DFT results

crystal & space group & case & theory & remark & result & experiment \\
\hline
KMnI3 & P63/mmc & - & PBE & without LO-TO splitting & highest zone-center phonon 160 cm-1 & - \\
Al$_{3}$As$_{2}$Sb & Imm2 & +0.8% uniaxial strain along [100] & PBEsol & - & longest distance from Sb to its first shell of neighbours 2.658 Å; mean transverse strain -0.209 % & - \\
Ca$_{2}$PbZrO$_{6}$ & Fm-3m & - & HSE06@PBE & - & calculated smallest direct gap 4.567 eV & - \\
HfPbGeSiO$_{8}$ & P2 & - & MACE-MPA-0 (machine-learned potential) & - & bulk modulus 186 GPa & - \\
WNb$_{2}$CrN$_{4}$ & P-3m1 & - & HSE06 & not the ground state & largest spin moment on one atom 1.198 μB & - \\
WV$_{3}$O$_{8}$ & Pmmm & +2.25% shear strain between [010] and [001] & PET-OMat-S (machine-learned potential) & doubtful: it relaxed to a cell whose proportions differ from the given one's by over 8% & energy relative to the unstrained cell 0.893 meV/atom; shear stress 1.142 GPa & - \\
Al$_{3}$P$_{2}$As & P3m1 & - & PBE & - & calculated smallest direct gap 2.321 eV & - \\
Ge$_{2}$ZrTiO$_{6}$ & Fm-3m & - & MACE-MPA-0 (machine-learned potential) & - & formation energy -2.10 eV/atom & - \\
Hf$_{2}$TaNbC$_{4}$ & I4/mmm & - & PBE & - & formation energy -0.84 eV/atom & - \\
SrHf$_{5}$ & P2/m & +1.5% uniaxial strain along [010] & LDA & - & density of states within about 0.2 eV of the Fermi level 1.261 states/eV per atom & - \\
MgCo$_{6}$As$_{3}$P & P-6m2 & - & PBE & - & magnetic moment 0.00 μB/atom & - \\
In$_{2}$Ga$_{3}$BN$_{6}$ & P3m1 & - & PET-OMAD-S (machine-learned potential) & - & volume 11.8 Å³/atom & - \\
tungstenite (tungsten disulphide) & P6$_{3}$/mmc & - & LDA & - & volume 17.0 Å³/atom & volume = 17.68 Å³/atom (diffraction) \\
Ga$_{3}$PAs$_{2}$ & P3m1 & - & HSE06@PBE & - & calculated band gap 1.62 eV & - \\
SnAsBr & P3m1 & - & PBE+D3(BJ) & - & formation energy -0.28 eV/atom & - \\
Zr$_{2}$NbO$_{6}$ & Immm & - & PBEsol & - & volume 10.6 Å³/atom & - \\